Calculated properties

r2SCAN+U predicts that calcium indium oxide (space group Fd-3m) has an E_form of -2.33 eV/atom.

r2SCANh gives HgAg2GeSe3S (space group P1) a calculated Eg^dir of 1.20 eV, a calculated energy gap including spin-orbit interaction of 1.15 eV, a theoretical density of 6.22 g cm⁻³ and a ΔE vs. competing phases of 3 meV/atom.

r2SCAN gives the rubidium strontium bismuth oxide RbSr2BiO5 (space group Immm) an E_form of -2.11 eV/atom.

r2SCAN predicts that RbAuTe (space group P63/mmc) has a spectral bandwidth of optical hyperbolicity of 0.00 eV, a chroma of 3.4, a CIELAB L* of 55, a CIE a* of 1, a b* (yellowness/blueness) of -3 and an α_sol (flat surface) of 75 %.

HSE06 predicts that BaNb2O11P2 (space group R-3c) has a calculated bandgap energy of 4.09 eV. Experimentally, BaNb2O11P2 (R-3m) has a band gap of 3.55 eV (powder, UV/Vis spectroscopy).

HSE06+D3 gives ZrGeO3 (space group R-3) a calculated Eg^dir of 3.69 eV, a theoretical density of 4.66 g cm⁻³ and a ΔE vs. competing phases of 309 meV/atom.

r2SCAN+U gives LiFeGe2O6 (space group C2/c) a magnetic moment of 0.00 μB per atom.

r2SCAN predicts that a (100) slab of intermetallic CaZnAl3 (space group I4mm) has a vacuum work function of 3.95 eV.

r2SCAN gives the (012) surface of MnPd3Ge2 (space group Pnma) a vacuum work function of 4.35 eV.

HSE06 gives the lutetium molybdenum oxide LuMoO4 (space group P2/c) an E_form of -2.70 eV/atom.

r2SCAN0 predicts that monoclinic YLiO2 has a calculated Eg^dir of 6.91 eV, a theoretical density of 4.15 g cm⁻³ and a ΔE vs. competing phases of 17 meV/atom. Experimentally, YLiO2 (phase not stated) has a density of 4.12 g/cm³.

r2SCANh gives IGZO (space group R3m) a calculated bandgap energy of 2.73 eV. When ZnInGaO4 (phase not stated) is measured, the band gap is 3.4 eV.

r2SCAN, from the Fermi surface predicts that orthorhombic VCaO3 has a mean intraband plasma frequency of 2.21 eV.

r2SCAN gives intermetallic Ti2Ag (space group I4/mmm) a theoretical density of 6.60 g cm⁻³, a ΔE vs. competing phases of -6 meV/atom, a cohesive energy of 4.12 eV/atom and a DOS at EF of 0.54 per eV per atom.

G0W0@r2SCAN, before the exciton gives chalcopyrite magnesium silicon diphosphide (space group I-42d) a calculated QP gap Eg (G₀W₀, no e–h interaction) of 2.31 eV.

r2SCAN predicts that Mn3SiN (space group I4/mcm) has a theoretical density of 6.02 g cm⁻³, a ΔE vs. competing phases of 123 meV/atom, a cohesive energy of 4.24 eV/atom and a DOS at EF of 0.48 per eV per atom.

isotropic Eliashberg theory in r2SCAN predicts that ThAuSi (space group P-6m2) has an isotropic Eliashberg Tc (r2SCAN) of 6.0 K.

r2SCAN+rVV10 predicts that ordered InSb0.75P0.25 (space group I-42m) has a theoretical density of 5.52 g cm⁻³, a ΔE vs. competing phases of 21 meV/atom and a cohesive energy of 3.02 eV/atom.

r2SCAN gives the neodymium tantalum oxide NdTa3O9 (space group P2_1/m) a theoretical density of 8.25 g cm⁻³ and a ΔE vs. competing phases of -5 meV/atom.

r2SCAN gives a (112) slab of intermetallic Mo3Al8 (space group C2/m) a γ_surf of 1.92 J/m^2.

rev-vdW-DF2 predicts that massicot (lead monoxide) has a magnetic moment of 0.00 μB per atom.

DD-r2SCANH with spin-orbit coupling predicts that the scandium tantalum oxide ScTa3O9 (space group P2_1/m) has a DD-r²SCANH direct–fundamental gap difference Eg,dir − Eg of 0.09 eV.

HSE06+D3 predicts that Ge2Te3 (space group R-3) has a volume of 31.1 A^3/atom.

r2SCAN gives TbFe6Ge6 (space group Immm) an E_form of -0.21 eV/atom.